DFT results

With HSE06, we obtain for a Cu<sub>Co</sub> center (site 2 of 2) in Co<sub>3</sub>Pd (No. 139) (16.7% Cu-doped) (remark: doubtful: the cell isn't fully relaxed) a density of states within about 0.4 eV of the Fermi level of 0.300 states/eV per atom, a spin polarisation near the Fermi level of -33.52 %, a net spin moment of the cell of 10.89 μB and a largest spin moment on one atom of 2.375 μB. Calculations on Ge<sub>3</sub>Te<sub>4</sub> (No. 12) with HSE06 yield a calculated band gap of 0.00 eV. Calculations on ordered Ga<sub>0.75</sub>Al<sub>0.25</sub>N (No. 8) with PBE0@PBE yield a calculated band gap of 4.37 eV. As measured, Ga0.75Al0.25N (alloy, P63mc) has a band gap of 3.95 eV (film, 106 nm, 300 K, spectroscopic ellipsometry). With BLYP, we obtain for the (101) surface of HfTa2Al2 (P4/mbm) (10.8 Å film) a calculated band gap of 0.00 eV. With HISS, we obtain for GdKS<sub>2</sub>(11-20) surface (No. 166) (film thickness 8.1 Å) (remark: doubtful: it includes the strain energy of another functional's geometry) a surface energy of 0.74 J/m². With HSEsol, we obtain for a Cr<sub>Ti</sub> center (7-fold site) in Se<sub>4</sub>Ti<sub>5</sub> (No. 87) (1 of 15 replaced) a density of states within about 0.4 eV of the Fermi level of 0.484 states/eV per atom. Calculations on a Li<sub>Ga</sub> center in ordered Sc<sub>3</sub>In<sub>0.5</sub>Ga<sub>0.5</sub> (No. 123) (1 of 4 replaced) with HSE06 yield a density of states within about 0.4 eV of the Fermi level of 1.103 states/eV per atom. With r2SCAN, we obtain for the (010) surface of Ni4InSb (Cmcm) (8.7 Å film) a work function of 4.14 eV. Calculations on the (010) surface of CoAsS (Pmn21) (9.1 Å film) with HSE06 yield a work function of 4.66 eV. With HSE06+D3(BJ), we obtain for Cu<sub>2</sub>O<sub>4</sub>SnZn (No. 25) a density of states within about 0.4 eV of the Fermi level of 0.002 states/eV per atom and a largest spin moment on one atom of 0.730 μB. With PBEsol, we obtain for GaHSiSr(11-20) surface (No. 156) (film thickness 4.2 Å) an electron affinity of 3.34 eV. Calculations on AsPdRh(1 0 0) surface (No. 129) (film thickness 7.7 Å) with HISS yield a density of states within about 0.2 eV of the Fermi level of 0.338 states/eV per atom.